Simulation summary

AM05 gives WGe5C6 [C222] (at 6 GPa) a N(E) within ~0.4 eV of E_F of 0.326 states/eV per atom.
PBEsol gives monoclinic KO₂Cl [C2/c, No. 15] a static dielectric constant κ of 4.4.
HSE06 gives tetragonal ordered Sc₀.₅In₀.₅N [I4₁/amd, No. 141] (at 10 GPa) a calculated band gap of 2.78 eV.
PBEsol gives In6AlSb7 [I-4m2] a Voigt–Reuss–Hill shear modulus of 21.59 GPa, a Hill-averaged Young's modulus of 55.67 GPa, a second-order elastic constant C11 of 77.12 GPa, a second-order elastic constant C12 of 21.13 GPa, a second-order elastic constant C13 of 34.31 GPa and a second-order elastic constant C33 of 62.57 GPa.
SG4 predicts that monoclinic ordered In₀.₅Al₀.₅S [C2/c, No. 15] (on the lattice of InAlSe2) (remark: without LO-TO splitting) has a highest phonon wavenumber at q = 0 (without LO–TO splitting) of 460 cm^-1.
TASK predicts that orthorhombic GaAlBSb₃ [C222₁, No. 20] has a harmonic average of the effective mass of holes over crystal directions of 0.163 m_0.
LDA gives anatase-type ZrO2 [I41/amd] a lowest optical phonon frequency at Γ (imaginary shown as negative) of 121.0 cm^-1, a mean electronic dielectric constant ε_∞ of 4.471, a directionally averaged long-wavelength refractive index of 2.115 and an optical anisotropy Δn (n_e − n_o) of -0.049. Experimentally, ZrO2 (baddeleyite, P21/c) has a size of the birefringence of 0.07 (greatest minus least index). Experimentally, ZrO2 (phase not stated) has a refractive index of 2.2 (average index). Experimentally, ZrO2 (tetragonal, P42/nmc) has an electronic permittivity of 4.9 (orientation average).
PBEsol gives orthorhombic FeNi₄ [Immm, No. 71] (+3% biaxial strain in the (100) plane, other dimensions held) a calculated band gap of 0.00 eV.
SCAN predicts that monoclinic Li₂LuBiTe₄ [P2/m, No. 10] has a harmonic average of the effective mass of holes over crystal directions of 0.266 m_0.
HSE06 predicts that wurtzite BeTe [P63mc] (remark: doubtful: it includes the strain energy of another functional's geometry) has a formation energy of -0.49 eV atom⁻¹.
HSE06 predicts that trigonal ordered Cs₀.₅K₀.₅Se₀.₅S₀.₅ [P3m1, No. 156] has a calculated minimum direct energy gap of 2.368 eV.
DD-r2SCANH gives beta′-molybdenum(VI) oxide (-2% biaxial strain in the (001) plane) a calculated minimum direct energy gap of 3.084 eV. In experiments on MoO3 (orthorhombic alpha-MoO3, Pnma), the smallest direct gap is 3.2 eV (nanostructure, diffuse reflectance spectroscopy).
DD-r2SCANH predicts that rhombohedral MgYScHfO₆ [R3, No. 146] (-1.2% biaxial strain in the (0001) plane) has a calculated band gap of 7.59 eV.
HSE06 predicts that orthorhombic MgZn₂Se₂Te [Cmc2₁, No. 36] has a calculated band gap of 2.06 eV.
PBEsol predicts that La4SnGe3 [Cm] has a mean atomic volume of 27.3 Å³/atom.
PET-OMAD-S (machine-learned potential) predicts that rhombohedral ordered PbS₀.₂Se₀.₄Te₀.₄ [R3m, No. 160] has a lowest optical phonon frequency at Γ (imaginary shown as negative) of 29.45 cm^-1, a direction-averaged lattice contribution to the thermal conductivity at 300 K of 0.975 W/m·K, a κ_L perpendicular to c at 300 K of 0.941 W/m·K, a lattice contribution to the c-axis thermal conductivity at 300 K of 1.043 W/m·K and a lattice thermal conductivity (κ_xx + κ_yy + κ_zz)/3 at 300 K with one isotope per element of 0.976 W/m·K.